Q: What does PBEsol give for a (010)-oriented W$_{3}$Mo$_{2}$ surface (Fmmm) (film 4.4 angstroms in thickness)?
A: The surface formation energy is 3.28 J/m².

Task: estimate the r2SCAN result for the (100) surface of Cu3SbSe4 (I-42m) (14.1 Å film) (remark: doubtful: the cell's symmetry or starting geometry may have kept it from a lower structure).
Answer: work function 5.52 eV

Q: What does WC give for the (11-20) surface of SrAl2Si2 (P-3m1) (6.3 Å film) (remark: doubtful: it includes the strain energy of another functional's geometry)?
A: The surface formation energy is 0.96 J/m².

Q: What does PBEsol give for PbSiGe$_{2}$ (P3m1)?
A: The atomic volume is 25.8 Å3/atom.

Task: estimate the HSE06@PBE result for a sheet of gamma-GaSe (R3m) (1 layer).
Answer: conduction band minimum below the vacuum level 3.36 eV
In experiments on GaSe (phase not stated), the electron affinity is 3.35 eV.

Task: estimate the PET-OMAD-S+D3(BJ) (machine-learned potential) result for antimony incorporated on the germanium sublattice in chalcopyrite MgGeP$_{2}$ (1/8 substitution).
Answer: substitution energy 0.99 eV

Q: What does PBEsol give for the (11-20) surface of Zr2CSe (R-3m) (3.5 Å film)?
A: The work function is 3.36 eV.

Task: estimate the PBE result for a neutral nickel-on-cobalt antisite in HfCoNiSi$_{2}$ (I-4m2) (25-atom supercell).
Answer: density of electronic states g(E) within roughly 0.4 eV on either side of the Fermi level 0.603 states/eV per atom, degree of spin polarisation around E$_{F}$ -3.08 %, total spin magnetic moment of the cell 3.221 μB and max. atomic spin moment m$_{s}$ 0.508 μB

Task: estimate the SCAN result for a (11-20)-oriented 2H-Ge surface (H-terminated 4.0 Å slab).
Answer: IP 5.56 eV

Q: What does PBEsol give for hafnium incorporated on the tantalum sublattice in TaNbO$_{5}$ (P2/m) (1/4 substitution)?
A: The substitution energy is 0.58 eV.

Q: What does HSE06@PBE give for NaAg$_{2}$SbS$_{4}$ (I-42m)?
A: The computed direct band gap is 1.647 eV.

Task: estimate the r2SCAN+D3(BJ) result for SnGeBi$_{4}$Se$_{8}$ (Cm).
Answer: atomic volume 28.0 Å3/atom

Task: estimate the PBE result for a neutral vacancy on the oxygen sublattice (site 3 of 4) in CdZn$_{3}$O$_{4}$ (P3m1) (32-atom supercell, referenced to the pure elements) (remark: doubtful: it includes the strain energy of another functional's geometry).
Answer: ΔE$_{f}$ 1.43 eV

Task: estimate the r2SCAN result for HfZr$_{2}$C$_{3}$ (Immm) (remark: doubtful: it includes the strain energy of another functional's geometry).
Answer: mixing enthalpy with respect to Fm-3m ZrC and Fm-3m HfC 4.215 meV atom⁻¹

Task: estimate the PBEsol result for a neutral vacancy on the aluminum sublattice in InAlNSb (P3m1) (36-atom supercell, referenced to the pure elements) (remark: doubtful).
Answer: ΔE$_{f}$ 1.06 eV

Q: What does PET-OMAD-S (machine-learned potential) give for a neutral Ga vacancy (5-fold site) in LaCuGa3 (I4mm) (25-atom cell, from the pure elements)?
A: The ΔE$_{f}$ is 1.20 eV.

Task: estimate the PBE result for a neutral vacancy on the sulfur sublattice (site 1 of 5) in Cd$_{2}$Zn$_{3}$S$_{5}$ (Cm) (30-atom supercell, referenced to the pure elements) (remark: doubtful: it includes the strain energy of another functional's geometry).
Answer: ΔE$_{f}$ 1.45 eV

Q: What does LDA give for an ultrathin sheet of beta-InSe (2-layer slab)?
A: The conduction band minimum below the vacuum level is 4.96 eV.
Experimentally, InSe (layered, R3m) has an electron affinity of 4.45 eV (few layers).

Q: What does BLYP give for a (0001)-oriented Cu$_{3}$Sn surface (P6$_{3}$/mmc) (film 8.4 angstroms in thickness) (remark: doubtful: the k-mesh, or the interpolation on it, may be too coarse)?
A: The work function is 4.19 eV.

Task: estimate the PBE0@PBE result for the (10-10) surface of 4H-SiC (P63mc) (5.4 Å film, hydrogen-capped).
Answer: IP 6.09 eV

Task: estimate the rVV10 result for Bi substituting for Te in trigonal Te (P3221) (under +1.6% of biaxial strain in the (0001) plane, 5.56% Bi).
Answer: computed occupied-unoccupied gap 0.000 eV

Task: estimate the PW91 result for Mo$_{3}$NiB$_{3}$ (Cmcm) (remark: doubtful: it includes the strain energy of another functional's geometry).
Answer: heat of formation -0.51 eV/atom

Q: What does optB86b-vdW give for arsenic incorporated on the sulfur sublattice (next to 3 Ta) in TaMoS$_{4}$ (P-6m2) (1/16 substitution)?
A: The density of electronic states g(E) within roughly 0.4 eV on either side of the Fermi level is 0.366 states/eV per atom.

Q: What does PBEsol give for Se substituting for S in zinc-blende ZnS (F-43m) (1 in 16)?
A: The cell parameter a is 5.375 Å, the average of the 4 shortest interatomic distances from the doping site is 2.415 Å and the ΔV$_{atom}$/V$_{atom}$ is 0.929 %.

Q: What does PBE+D3(BJ)+SOC give for Sr$_{2}$LaIn (Fm-3m)?
A: The density of electronic states g(E) within roughly 0.4 eV on either side of the Fermi level is 1.604 states/eV per atom.

Task: estimate the PET-MAD-S 1.6 (machine-learned potential) result for the (11-20) surface of LiAlS2 (P3m1) (11.3 Å film).
Answer: surface formation energy 0.32 J/m²

Q: What does PBE give for GaAl$_{3}$PSbAs$_{2}$ (Amm2)?
A: The computed largest E$_{g}$ near the Fermi energy is 0.651 eV and the computed occupied-unoccupied gap is 0.651 eV.

Task: estimate the vdW-DF-cx result for TiCl$_{4}$ (P2/c).
Answer: atomic volume 24.7 Å3/atom
As measured, TiCl4 (P21/c) has a volume of 29.62 Å³/atom (150 K, diffraction).

Q: What does PBEsol give for cobalt incorporated on the iron sublattice in BaFe$_{2}$S$_{4}$ (P6$_{3}$) (1/8 substitution)?
A: The cell parameter a is 5.952 Å, the unit cell dimension c is 10.96 Å, the average of the 4 shortest interatomic distances from the doping site is 2.124 Å and the ΔV$_{atom}$/V$_{atom}$ is -0.942 %.

Task: estimate the HSE06 result for a (11-20)-oriented wurtzite AlN surface (P6$_{3}$mc) (film 9.4 angstroms in thickness).
Answer: computed direct band gap 4.167 eV
When bulk AlN (wurtzite, P63mc) is measured, the band gap is 6.2 eV (298 K).

Q: What does LDA give for an ultrathin sheet of MgAl$_{2}$S$_{4}$ (R-3m) (thickness 1 layer)?
A: The IP is 5.53 eV.

Q: What does PBE give for a neutral vacancy on the phosphorus sublattice (next to 1 Ga and 3 In) in In$_{2}$GaAlP$_{4}$ (R3m) (32-atom supercell)?
A: The computed largest E$_{g}$ near the Fermi energy is 0.340 eV and the computed occupied-unoccupied gap is 0.000 eV.
As measured, undoped Al0.25Ga0.25In0.5P (alloy, F-43m) has a band gap of 2.25 eV (disordered alloy, at direct-indirect crossover composition).